## O12 Os2 Sr3 Tc2 (No. 5), transition: Curie
r²SCAN linear response results
Weiss constant θ from linear-response Jij: -873 K
magnon bandwidth from linear-response theory: 288 meV

## Cu1 Hg1 Li4 O4 (No. 25)
r2SCAN results
V/N: 11.3 A^3/atom

## VO (Pmmn)
r2SCAN results
crystal density: 5.72 g cm⁻³
E_coh: 5.98 eV/atom
experimental value: VO (Fm-3m): density = 5.5 g/cm³, cohesive energy = 1195 kJ/mol (heats of formation)

## Mn3AlC (Pm-3m), double counting: fixed, kelvin: 600
PBEsol+DMFT at 600 K with a fixed double counting, paramagnetic results
DMFT-calculated electronic gap of the paramagnet: 0.0 eV
DMFT local moment m_loc on long timescales: 2.2 Bohr magnetons
instantaneous on-site magnetic moment m_inst (DMFT): 2.77 Bohr magnetons

## tetragonal KN3 (I4/mcm)
r2SCAN results
V/N: 16.3 A^3/atom
experimental value: volume = 16.62 Å³/atom (diffraction)

## Ce1 O3 Sc1 (No. 62)
r2SCAN results
heat of formation: -3.79 eV/atom

## Be1 Hf2 Ni1 (No. 38)
r2SCAN results
V/N: 15.8 A^3/atom

## IrSbP (Pc)
HSE06 results
computed band-gap energy: 1.17 eV

## tetragonal YOCl (No. 129)
r2SCAN results
crystal density: 4.59 g cm⁻³
energy above the convex hull of competing phases: 16 meV/atom

## Ba2 Bi1 I1 (No. 166)
PBE results
magnetic moment per atom: 0.00 μB/atom

## Fe1 O2 (No. 205)
r²SCAN+U results
heat of formation: -1.09 eV/atom

## B2 La3 N4 (No. 71)
PBE results
incompressibility: 136 GPa

## H2 Mn1 (No. 225)
r2SCAN results
heat of formation: -0.04 eV/atom

## Ge2 Pt4 Rb1 (No. 166)
r2SCAN results
V/N: 20.9 A^3/atom

## Pd3 S1 Te1 Tl2 (No. 160)
r2SCAN results
heat of formation: -0.36 eV/atom

## CsPb2InO6 (C2/m)
r²SCAN+rVV10 results
magnetic moment per atom: 0.00 μB/atom

## Co2 Li3 O11 P3 (No. 1)
r²SCAN+U results
highest magnetic moment on any atom: 2.60 Bohr magnetons
Js: 0.00 T
FM stabilisation energy against the most favourable competing order: -3 meV per magnetic atom

## Rb3Na2Y5O10 (P-1)
r2SCAN results
heat of formation: -2.94 eV/atom

## cubic Cs₂AgBiBr₆
PBE results
crystal density: 4.66 g cm⁻³
energy above the convex hull of competing phases: 5 meV/atom
E_coh: 2.62 eV/atom

## Ba2 In1 Na1 O6 (No. 5)
HSE06 results
computed Eg^dir: 4.11 eV

## La2 S5 Sn1 (No. 55)
r²SCAN+rVV10 results
crystal density: 5.14 g cm⁻³
energy above the convex hull of competing phases: -30 meV/atom
E_coh: 5.24 eV/atom

## YRhPtSnSi (P4/nmm), pair: Pt Rh
PET-MAD scaled to r²SCAN, in a cluster expansion on structures that the potential relaxed and DFT didn't results
remark: or higher
DFT-scaled temperature for complete loss of chemical long-range order from an MLIP cluster expansion (CE): 4000 K

## F7 La1 Zr1 (No. 63)
a learned potential, on a structure that the potential relaxed and DFT didn't results
V_MLIP (MLIP-relaxed geometry, not DFT-relaxed): 19.50 A^3/atom
MLIP formation energy (MLIP-relaxed structure, no DFT relaxation): -4.105 eV/atom
ML-potential decomposition energy (negative if stable, structure relaxed by the potential and not by DFT): 105 meV/atom

## Cu1 H6 Li2 Pd1 (No. 225)
r2SCAN results
heat of formation: -0.20 eV/atom

## Li6Mg2Mn3O8 (C2)
r2SCAN results
heat of formation: -2.10 eV/atom

## Ca3 Ge4 Ir4 (No. 217)
r2SCAN results
V/N: 19.8 A^3/atom

## Ni2 Pb1 Y6 (No. 71)
r2SCAN results
remark: the magnetic order is undecided
highest magnetic moment on any atom: 0.06 Bohr magnetons
Js: 0.02 T
spin polarization ratio at the Fermi energy (absolute value): 10 %
FM stabilisation energy against the most favourable competing order: 1 meV per magnetic atom

## Li2InAlS4 (I-4), start: r²SCAN
G₀W₀@r²SCAN results
minimum direct band gap Eg (G0W0 on r2SCAN): 4.80 eV
lowest direct bandgap relative to the fundamental bandgap (one-shot GW from r2SCAN): 0.00 eV

## H7 K3 O17 S4 (No. 1)
G₀W₀@r²SCAN, before the exciton results
computed Eg (G0W0, no excitonic correction): 9.60 eV

## Ni1 O4 Rh2 (No. 74)
r²SCAN+U results
energy above the convex hull of competing phases: 48 meV/atom

## Cl1 F3 O1 (No. 8)
r2SCAN results
computed band-gap energy: 4.30 eV

## Cu1 P1 S4 Tl2 (No. 5)
r2SCAN results
remark: the crystal is unstable
exothermicity of the O₂ uptake reaction: 5.76 eV per molecule